HSE06 predicts that TaAg$_3$S$_2$Te$_2$ [C2, no. 5] (in the Ag$_3$BiS$_2$Te$_2$ lattice) has a calculated smallest direct gap of 1.577 eV.
HSE06 predicts that CuCsC$_2$ [P4/mmm, no. 123] (in the RbCuC$_2$ lattice) has a calculated band gap of 2.72 eV.
PBEsol predicts that SrAuNiZn [R3m] (remark: without LO-TO splitting) has a top optical phonon of 210 cm-1.
r2SCAN predicts that GeS2 [I-42d] (+3% biaxial strain in the (001) plane) has a volume of 24.9 Å³/atom. Experimentally, unstrained GeS2 (I-42d) has a volume of 22.88 Å³/atom (diffraction).
PBEsol gives TiHfGe$_2$O$_8$ [I$\bar{4}$, no. 82] (at p = 2 GPa) a lowest optical phonon at the zone centre (negative if imaginary) of 141.5 cm⁻¹, a mean electronic relative permittivity of 5.664, a long-wavelength refractive index (mean over directions) of 2.380 and a birefringence (extraordinary less ordinary index) of -0.096.
MS-PBEl predicts that K₂TlAsBr₆ [R3] has an energy of formation of -1.09 eV/atom.
PBEsol predicts that LaLuCu2O2Se2 [P4mm] has an elastic constant C13 of 62.79 GPa, an elastic constant C33 of 106.7 GPa, an elastic constant C44 of 17.82 GPa, a Poisson's ratio (Hill average) of 0.341, a longitudinal speed of sound in a polycrystal of 4.068 km/s and a transverse speed of sound in a polycrystal of 1.998 km/s.
HISS predicts that Ca$_6$La$_3$SrK$_2$ [I4mm, no. 107] has a density of states within about 0.4 eV of the Fermi level of 1.004 states/eV per atom.
TM predicts that CuO [P4$_2$/mmc, no. 131] (-2.4% strain applied along the [100] axis) has a volume of 10.7 Å³/atom. Experiment gives unstrained CuO (C2/c) a volume of 9.85 Å³/atom (diffraction).
r2SCAN50 predicts that Mg$_4$SiGeO$_8$ [P3m1, no. 156] has a calculated band gap of 9.44 eV.
DD-RSH-CAM+SOC gives Ga$_3$AlBa$_2$O$_8$ [P1, no. 1] a calculated band gap of 7.17 eV.
MACE-MPA-0+D3(BJ) (machine-learned potential) predicts that HSbS$_2$ [C2/m, no. 12] has an energy of formation of -0.30 eV/atom.
SOGGA gives ErSeF [P4/nmm, no. 129] (in the ErSF lattice) a calculated band gap of 0.00 eV.
r2SCAN predicts that Ca2AuCuP2 [P-6m2] (+1% biaxial strain in the (10-10) plane) has a volume of 20.0 Å³/atom.
PET-OMAD-S (machine-learned potential) predicts that Al$_3$Pd$_6$Nb$_2$Ta [Cmmm, no. 65] has a bulk modulus of 181 GPa.
PBEsol predicts that MgBa$_2$SeO$_6$ [Fm$\bar{3}$m, no. 225] has a mean electron mass of 0.28 m_e.
optB88-vdW predicts that BiIn$_4$Sb$_3$ [P$\bar{4}$3m, no. 215] (+0.8% strain applied along the [001] axis) has a volume of 38.1 Å³/atom.
PET-OMat-S (machine-learned potential) predicts that NaBC [P$\bar{6}$m2, no. 187] (remark: without LO-TO splitting) has a top optical phonon of 997 cm-1.
HSE06 gives YTaN2O [Pmc21] a calculated smallest direct gap of 3.046 eV. In the lab, YTaN2O (alloy, Pnma) shows a band gap of 2.1 eV (diffuse reflectance).
AM05 predicts that MgHf [P4/nmm, no. 129] has a density of states within about 0.2 eV of the Fermi level of 0.496 states/eV per atom and a mean Fermi velocity of 4.368 10⁵ m/s.
PBEsol predicts that Pb$_3$O$_4$ [Pbam, no. 55] (-1.5% equibiaxial strain in (100)) has a calculated band gap of 0.99 eV. Measurements on Pb3O4 (P42/mbc) find a band gap of 2.1 eV (n-type).
r2SCAN gives NiTi$_3$ [P4/mmm, no. 123] an energy of formation of -0.19 eV/atom.
r2SCAN predicts that HgCdS$_2$ [I$\bar{4}$2d, no. 122] (remark: doubtful) has a static permittivity of 14.8.
EAM (force field) gives Au$_3$Ni$_2$Ti$_3$ [P$\bar{6}$2m, no. 189] (remark: doubtful: it relaxed to a cell whose proportions differ from the given one's by over 8%) a volume of 16.3 Å³/atom.